Calculated properties

chi-WCo3(0001) surface (4.1 Å thick film) was studied in DFT-PBE, where its DOS within ~0.2 eV of EF equals 1.144 states/eV per atom, its spin polarization near the Fermi level equals -71.12 % and its maximum atom-resolved spin moment equals 0.788 μB. orthorhombic SiC(100) surface (Ama2) (8.6 Å thick film) was studied in AM05 (remark: doubtful: the gap is so narrow that the bands may be crossed or inverted), where its calculated E_gap equals 0.02 eV. As measured, bulk SiC (4H, P63mc) has a band gap of 3.3 eV. Within DFT-PBE, the (100) face of monoclinic tantalum arsenide (TaAs2) (C2/m) (12.3 Å thick film) is found to have a nearest-neighbor distance averaged over all atoms of 2.629 Å, a z_max − z_min of the slab's atomic positions of 10.72 Å and a smallest interatomic separation of 2.522 Å. mixed-valence perovskite CsAuI3 was studied in DFT-PBEsol, where its calculated maximum bandgap in the neighbourhood of the Fermi energy equals 0.864 eV and its calculated energy gap between occupied and unoccupied states equals 0.730 eV. Experimentally, it has a band gap of 1.31 eV. A sheet of MnPtSe3S was studied in MACE-MPA-0 (machine-learned potential), where its formation energy per atom equals -0.40 eV atom⁻¹. Within mBJ, monoclinic K2Na2H4Se3S (Cm) is found to have an electron effective mass m* of 0.72 m0. Within BLYP, Al substituting for Ni in FeCoPtNi (Pmmm) (25% Al) is found to have a DOS within ~0.4 eV of EF of 0.821 states/eV per atom, a spin polarization near the Fermi level of -49.82 %, a total magnetic moment per cell of 20.56 μB and a maximum atom-resolved spin moment of 2.784 μB. A sheet of WMoSe4 (C2/m) (1 layer) was studied in DFT (LDA), where its ionization potential equals 5.49 eV. Neutral antisite nitrogen on the carbon sublattice (N_C) in rhombohedral CaCN2 (R-3m) (calculated in a cell of 32 atoms) was studied in DFT-PBE, where its total magnetic moment per cell equals 1 μB and its maximum atom-resolved spin moment equals 0.203 μB. orthorhombic Ti2N2O(010) surface (Cmc2_1) (12.1 Å thick film) was studied in DFT-PBE, where its ionization potential equals 4.65 eV. The (001) face of cubic NiAl intermetallic (P2_13) (11.6 Å thick film) was studied in DFT-PBE, where its E_vac − EF equals 4.33 eV. As measured, NiAl (Pm-3m) has a work function of 4.8 eV (single crystal, (110) face). trigonal titanium molybdenum carbide (TiMoC) (P3m1) was studied in RPBE (remark: doubtful: it includes the strain energy of another functional's geometry), where its formation energy per atom equals -0.50 eV atom⁻¹. An atomically thin sheet of monoclinic In2Ga2SSe3 (Cm) (1L) was studied in PBE+D3 (remark: doubtful), where its conduction band minimum below the vacuum level equals 4.51 eV. Within PBE+D3, the (11-20) surface of wurtzite ZnS (P63mc) (3.8 Å film) is found to have an ionization potential of 6.34 eV. As measured, ZnS (phase not stated) has an ionisation energy of 7.5 eV. Substitutional niobium on the molybdenum site (Nb_Mo) in hexagonal tungsten molybdenum carbide (WMo2C3) (P-6m2) (x_Nb = 12.5%) was studied in DFT (r2SCAN), where its a equals 2.924 Å, its lattice parameter c equals 8.503 Å, its average of the 6 shortest interatomic distances from the doping site equals 2.234 Å and its atomic volume change ΔΩ/Ω0 equals 0.838 %. A neutral tungsten monovacancy (V_W) in trigonal TaWS3Te (P3m1) (calculated in a cell of 24 atoms) was studied in optB88-vdW, where its DOS within ~0.4 eV of EF equals 0.524 states/eV per atom. Within rev-vdW-DF2, a neutral titanium monovacancy (V_Ti) (3-fold site) in hexagonal Ti2OSSe (P-6m2) (30-atom supercell, elemental reference states) is found to have a formation energy of 2.56 eV. A neutral silicon monovacancy (V_Si) (14-fold site) in orthorhombic titanium tantalum silicide (TiTaSi4) (F222) (calculated in a cell of 36 atoms) was studied in DFT (r2SCAN), where its average outward breathing displacement of the defect's nearest neighbours equals -0.041 Å and its maximum atomic displacement in the host lattice equals 0.132 Å. Within DFT (r2SCAN), orthorhombic TaNbAsP(010) surface (Imm2) (3.4 Å thick film) is found to have an ionization potential of 5.04 eV. Within SevenNet-l3i5 (machine-learned potential), orthorhombic cesium silver gold oxide (Cs4AgAu3O4) (Fmm2) is found to have a Voigt–Reuss–Hill shear modulus of 8.31 GPa, a VRH Young's modulus of 22.20 GPa, a highest Gamma-point phonon wavenumber of the calculated cell of 506.6 cm^-1, a ΔE_mix vs. I4/mmm CsAuO and I4/mmm CsAgO of -6.389 meV atom⁻¹, a Hill-averaged Poisson ratio of 0.336 and a longitudinal sound velocity vl (polycrystalline) of 2.317 km s⁻¹. δ-AuSn(10-10) surface (P6_3/mmc) (15.0 Å thick film) was studied in DFT-PBEsol, where its nearest-neighbor distance averaged over all atoms equals 2.788 Å, its z_max − z_min of the slab's atomic positions equals 13.33 Å and its smallest interatomic separation equals 2.749 Å. The (11-20) face of hexagonal scandium thallium sulfide (ScTlS2) (P6_3/mmc) (3.8 Å thick film) was studied in DFT-PBE, where its specific surface energy equals 0.32 J/m². Within rVV10, CaF2-type CoSi2(111) surface (9.3 Å thick film) is found to have a DOS within ~0.2 eV of EF of 0.712 states/eV per atom. Within DFT-PBE, trigonal cadmium tin molybdenum oxide (CdSnMoO6) (P312) is found to have an a of 5.340 Å, a lattice parameter c of 4.852 Å, a ρ of 5.863 g/cm^3, a nearest-neighbor distance averaged over all atoms of 2.005 Å and a smallest interatomic separation of 1.940 Å. Within revPBE, α-cristobalite GeO2 (P4_12_12) (remark: doubtful: it includes the strain energy of another functional's geometry) is found to have a formation energy per atom of -1.45 eV atom⁻¹. In experiments on GeO2 (phase not stated), the formation enthalpy is -580 kJ/mol, or -2.004 eV/atom (298 K). Within revTPSS, neutral interstitial antimony (Sb_i) in trigonal BiSbTe2 (P3m1) (calculated in a cell of 36 atoms) (remark: doubtful) is found to have a total magnetic moment per cell of 0.344 μB and a maximum atom-resolved spin moment of 0.044 μB. Within DFT-PBE, orthorhombic ytterbium bismuth antimonide (YbBiSb) (Amm2) is found to have a DOS within ~0.4 eV of EF of 1.327 states/eV per atom. hexagonal Al3GaB4N4As4 (P-6m2) was studied in PBE+D3(BJ), where its formation energy per atom equals -0.09 eV atom⁻¹. Within PET-OMAD-S (machine-learned potential), InAu2Bi (P-6m2) is found to have a compression modulus of 83 GPa. Within DFT-PBEsol, the (110) surface of Pt2GeSi (P4mm) (4.9 Å film) is found to have a nearest-neighbor distance averaged over all atoms of 2.455 Å, a z_max − z_min of the slab's atomic positions of 2.566 Å and a smallest interatomic separation of 2.435 Å. The (11-20) face of trigonal indium gallium aluminum antimonide (InGaAlSb3) (P3m1) (6.6 Å thick film) was studied in DFT-PBEsol (remark: doubtful: the gap is so narrow that the bands may be crossed or inverted), where its calculated minimum vertical band gap equals 0.396 eV. Cd2ZnCl6 (C2/m) was studied in DFT (LDA), where its electron effective mass m* equals 0.78 m0.